Simulation summary

HSE06 gives PbCdSn₂Te₄ (Pmmm) a calculated E_g of 0.00 eV.
PET-MAD-S 1.6 (machine-learned potential) gives ScZnGa₂ (R3̄m) a single-crystal elastic constant C44 of 40.54 GPa, a Poisson's ratio (Hill) of 0.317, a longitudinal sound velocity v_l (polycrystalline) of 4.670 km/s, a transverse acoustic velocity v_T in polycrystalline form of 2.416 km/s and a Debye characteristic temperature from elastic data of 309.1 K.
r²SCAN-L predicts that Cd₆S₄TeSe (Cm) has an electron effective mass m* of 0.13 m_e.
LDA gives ordered SrGa₁.₅Al₀.₅ (P6̄m2) an E_form of -0.46 eV per atom.
optB88-vdW gives PtTe (R3̄m) (biaxial ε_∥ = +0.8%, (0001) plane) a density of electronic states g(E) within roughly 0.2 eV on either side of the Fermi level of 0.530 states/eV per atom, an average electron speed at the Fermi level of 6.962 10⁵ m/s, an energy relative to the unstrained structure of 1.544 meV/atom and a mean biaxial stress (tension positive) of 1.122 GPa.
r2SCAN predicts that InGaAl3N5 (R3m) (+1.5% biaxial strain in the (0001) plane) has an energy relative to the unstrained structure of 6.590 meV/atom and a mean biaxial stress (tension positive) of 6.131 GPa.
r2SCAN predicts that Al₄InNPAs₃ (Cm) has a density of 3.996 g cm⁻³, an average nearest-neighbour interatomic distance of 2.231 Å, a lattice parameter a of 12.74 Å, a lattice parameter b of 3.911 Å, a lattice parameter c of 9.435 Å and a lattice parameter β (conventional cell) of 119.4 °.
r2SCAN predicts that BaAu2Ga2 (I4/mmm) has a density of electronic states g(E) within roughly 0.2 eV on either side of the Fermi level of 0.532 states/eV per atom.
PBEsol predicts that YSc₂In₂N₅ (R3̄m) (biaxial ε_∥ = -2.25%, (0001) plane) (remark: without LO-TO splitting) has a highest optical phonon frequency at Γ of 627 1/cm.
HSE06 predicts that Ac₄N₂O₂BrCl (Cm) has a calculated E_g of 2.66 eV.
r2SCAN predicts that Ta₂O₅ (Cmmm) (under +2.4% shear between [100] and [010]) has a calculated E_g of 2.71 eV. In experiments on unstrained Ta2O5 (phase not stated), the band gap is 4.2 eV (300 K).
r2SCAN gives BaS₂ (Immm) (+3.6% biaxial (010) strain at constant perpendicular cell length) (remark: without LO-TO splitting) a highest optical phonon frequency at Γ of 482 1/cm. Experimentally, BaS2 (C2/c) has a highest zone-centre phonon of 474 cm⁻¹ (nanostructure, Raman).
HSE06 predicts that Li₂TlGaS₄ (I4̄) has a calculated E_g of 2.82 eV.
EAM (force field) gives MgTiNi₂ (Fm3̄m) a frequency of the lowest Γ-point optical mode (negative values denote imaginary frequencies) of 162.1 1/cm.
HSE06 predicts that PdCuAl₂ (P4/mmm) (at the lattice parameters of PdCuZn₂) has a density of electronic states g(E) within roughly 0.2 eV on either side of the Fermi level of 0.198 states/eV per atom and an average electron speed at the Fermi level of 12.70 10⁵ m/s.
rVV10 predicts that Pd₅SnSe₂ (I4/mmm) (remark: without LO-TO splitting) has a highest optical phonon frequency at Γ of 205 1/cm.
HSE06 predicts that RbScGeBr₆ (P312) has a calculated minimum direct energy gap of 3.882 eV.
HSE12s predicts that CuGePSe (R3m) has a calculated E_g of 0.00 eV.
r2SCAN predicts that Ba2Bi2O2S3 (C2/m) (-2.25% biaxial strain in the (100) plane) has a static dielectric constant of 41.7.
SevenNet-0 (machine-learned potential) gives InGa₃P₃Sb (R3m) (biaxial ε_∥ = +1%, (0001) plane) a mean atomic volume of 24.5 Å3/atom.
WC gives Pt₅Au (P6̄2m) (at the lattice parameters of Pt₅Cu) a calculated E_g of 0.00 eV.
r2SCAN predicts that Sc₃Pd₂Ni (P4/mmm) has a mean atomic volume of 17.1 Å3/atom.
PBEsol gives BeZn₄SSe₄ (R3m) (at the lattice parameters of BeCd₄SSe₄) (remark: doubtful) an average electronic part of the relative permittivity of 7.391 and an isotropically averaged refractive index n(λ → ∞) of 2.719.
HSE06 gives CdAs₂ (I4₁22) (+0.8% uniaxial deformation along [001]) a frequency of the lowest Γ-point optical mode (negative values denote imaginary frequencies) of 53.32 1/cm.
LDA gives MgY₃O (Pm3̄m) a frequency of the lowest Γ-point optical mode (negative values denote imaginary frequencies) of 130.6 1/cm.
AM05 predicts that MgNbNi₂ (P4/mmm) (remark: without LO-TO splitting) has a highest optical phonon frequency at Γ of 289 1/cm.
HSE06 gives LuNbSe₄ (P2/c) a highest Gamma-point phonon wavenumber of the calculated cell of 289.8 1/cm.
PBEsol gives Ca₂Au₄ZnGaIn₂ (C222) a frequency of the lowest Γ-point optical mode (negative values denote imaginary frequencies) of 30.01 1/cm.
HSE06 gives RbLi₂BiBr₃Cl₃ (P1) (biaxial ε_∥ = +0.5%, (100) plane) a calculated minimum direct energy gap of 4.563 eV.
PBEsol predicts that rhombohedral ErOF has a lattice parameter a of 3.756 Å, a lattice parameter c of 18.77 Å, a density of 8.786 g cm⁻³ and an average nearest-neighbour interatomic distance of 2.291 Å. In experiments on it, a = 3.782, c = 18.81 Å (rhombohedral, hexagonal axes). In experiments on ErOF (phase not stated), the density is 8.65 g/cm³.
BEEF-vdW gives NbZn2Ga (P4/mmm) a frequency of the lowest Γ-point optical mode (negative values denote imaginary frequencies) of 142.0 1/cm.
CAM-B3LYP gives CsKSb2SSe3 (P1) (-0.75% biaxial strain in the (001) plane) a calculated E_g of 4.81 eV.